Simulation summary

compound  symmetry  system  method  remark  result  experimental value
AgCuB2C8N8  F-43m, #216  -  DFT (PBEsol)  -  longitudinal sound speed in the polycrystalline material 5.703 km/s; polycrystalline transverse sound velocity 1.697 km/s; Debye temperature (elastic) 224.4 K  -
Zr3CrAl2C2 (zirconium chromium aluminum carbide)  P3m1, #156  -  DFT (PBEsol)  -  density of states N(E) averaged over approximately E_F ± 0.4 eV 0.522 states/eV per atom; spin polarization near the Fermi level 4.45 %; highest spin moment of any atom 1.116 μ_B  -
Ti2CSi  P63/mmc, #194  point defect Ga(Si), substituted fraction x = 1/8  r2SCAN meta-GGA  -  substitution energy E_sub 0.04 eV  -
ZrVCN  R-3m, #166  point defect Ti(V), substituted fraction x = 1/8  DFT-LDA  -  density of states N(E) averaged over approximately E_F ± 0.4 eV 0.422 states/eV per atom  -
Ni2CaSiAs  I4mm, #107  neutral point defect As(i), 25 atoms per supercell, pure elements as reference  DFT-LDA  doubtful: it includes the strain energy of another functional's geometry  E_form 2.51 eV  -
MgCdZn5O7 (magnesium cadmium zinc oxide)  R3m, #160  neutral point defect Vac(O) (site 2 of 7), supercell size: 42 atoms  HSE06 hybrid DFT  -  computed largest E_g near the Fermi energy 1.321 eV; computed occupied-unoccupied gap 1.321 eV  -
AgMgSe2O6  C2/m, #12  point defect Bi(Se), substituted fraction x = 1/6  r2SCAN meta-GGA  -  substitution energy E_sub 0.97 eV  -
Li2AgNaRb4Te4  I-42m, #121  -  DFT (PBEsol)  -  total (electronic + ionic) dielectric constant 9.2  -
TaO2 (tantalum(IV) oxide)  P21/c, #14  -  HSE06 hybrid DFT  -  computed lowest direct band-gap energy E_dir 1.367 eV  TaO2 (P42/mnm): band gap = 0.3 eV (film, spectroscopic ellipsometry)
intermetallic Sc2ZrGa2  P4/mbm, #127  point defect Si(Ga), substituted fraction x = 1/12  DFT-LDA  doubtful: it includes the strain energy of another functional's geometry  substitution energy E_sub -0.49 eV  -
intermetallic Ir6Rh6Ti3Al  Fmm2, #42  -  DFT-LDA  doubtful: it includes the strain energy of another functional's geometry  ΔE_f -0.64 eV per atom  -
intermetallic PtAg5  P-62m, #189  -  HSE06 hybrid DFT  -  computed bandgap 0.00 eV  -
Mg3La4  P2/m  neutral La-on-Mg antisite, 28-atom cell, Mg-rich  r2SCAN meta-GGA  doubtful: it includes the strain energy of another functional's geometry  E_form 0.52 eV  -
ScSb  P63/mmc  (11-20) surface, 4.1 Å film  r2SCAN meta-GGA  -  electron affinity (EA) 4.95 eV  -
Mg3Ag2Ga4Al2  P-3m1  neutral Mg vacancy (13-fold site), 44-atom cell, from the pure elements  DFT (PBEsol)  -  E_form 0.96 eV  -
TaNb2W2Mo  Amm2  (010) surface, 9.0 Å film  HSE06 hybrid DFT  -  computed bandgap 0.00 eV  -